crystal; space group; case; expt.; method; remark; result
Ta3AlC; Pm-3m; -; -; SevenNet-l3i5 (machine-learned potential); -; "Hill shear modulus 73.87 GPa; aggregate Young's modulus Y (VRH) 201.5 GPa; elastic stiffness coefficient c11 453.1 GPa; elastic stiffness coefficient c12 143.2 GPa; elastic stiffness coefficient c44 42.71 GPa; isotropic Poisson ratio (VRH) 0.364"
Ru3Ge; Pm-3m; -; -; DFT-PBEsol; -; volume per atom 13.6 Å3/atom
LaIrGe3; I4mm; +2% biaxial strain in the (001) plane, other dimensions held; -; DFT-r2SCAN; -; "avg. NN distance rNN 2.623 angstrom; smallest first-neighbour distance of lanthanum 3.295 angstrom; maximum distance from La to its first-shell neighbors 3.603 angstrom"
lithium orthotellurate; R-3; +1.2% biaxial strain in the (0001) plane; -; GLLB-SC; doubtful; hole effective mass (harmonic mean over directions) 6.585 m0
HfNb3Si8; C222; -; -; PET-MAD-S 1.6 (machine-learned potential); without LO-TO splitting; ω_max(Γ) 398 1/cm
WSSe; -; sheet; -; DFT-HSE06; -; computed band gap 2.12 eV
copper diphosphide; P21/c; +2.4% uniaxial strain along [010]; -; DFT-r2SCAN; doubtful; low-frequency dielectric constant 15.1
Zn3Ga2O6; R3m; +4.5% shear strain between [11-20] and [1-100]; -; DFT-PBE; -; conduction-band effective mass 0.17 m0
ordered Si0.5Ge0.25Sn0.25; P3m1; +1.5% biaxial strain in the (0001) plane; -; DFT-r2SCAN; -; "strain energy 5.511 meV atom⁻¹; average in-plane normal stress (+ tensile, − compressive) 2.464 GPa"
Sr2HfPbO6; Fm-3m; -; -; DFT-PBEsol; -; bulk modulus K 150 GPa
CdZnSSe; P3m1; -; Cd0.5Zn0.5S0.5Se0.5 (wurtzite, P63mc): band gap = 2.45 eV (film, 300 K, optical transmission); DFT (LDA); -; computed band gap 0.39 eV
PbSnP2; R3m; -; -; PET-MAD-S 1.6+D3(BJ) (machine-learned potential); -; ΔEf 0.03 eV/atom
lithium metathiogermanate; Cc; -; -; DFT-PBE; -; "smallest first-neighbour distance of sulfur 2.184 angstrom; maximum distance from S to its first-shell neighbors 2.619 angstrom"
germanium nitride; P31c; at 16 GPa; Ge3N4 (Fd-3m) at ambient pressure: highest zone-centre phonon = 856 cm⁻¹ (powder, Raman spectroscopy); PET-MAD-S 1.6 (machine-learned potential); without LO-TO splitting; ω_max(Γ) 975 1/cm
lithium tetrachlorogallate; -; sheet; -; DFT-r2SCAN; -; ionization potential (IP) 8.23 eV
La3Pb7; Cmmm; -; -; r2SCAN+rVV10; -; density of states within about 0.2 eV of the Fermi energy 0.526 states/eV per atom
Bi2FeAlO6; R3; +1% biaxial strain in the (0001) plane; -; DFT-PBEsol; not the ground state; computed band gap 0.77 eV
alpha-gallium(III) oxide; R-3c; -; band gap = 5.1 eV (α, corundum); RPBE; -; computed band gap 2.83 eV
RuCuAl6; P-6m2; -; -; RPBE; -; density of states within about 0.2 eV of the Fermi energy 0.382 states/eV per atom
Ba2SnPbO6; Fm-3m; -; -; MACE-MPA-0+D3(BJ) (machine-learned potential); -; min. optical phonon freq. at Γ (imag. as negative) -108.7 1/cm
Li2TaNbO6; C2/m; -; -; DFT-PBEsol; -; computed band gap 3.65 eV
Cs2MoZnF6; Fm-3m; -; -; PW91; -; computed band gap 0.00 eV
LaIn3; Pm-3m; -; -; DFT-PBE; -; volume per atom 27.6 Å3/atom
Sn4GeSeTe4; R3m; at 3 GPa; -; DFT-HSE06; doubtful: the step to a band edge, which was taken from another method's bands, may not hold here; computed band gap 0.27 eV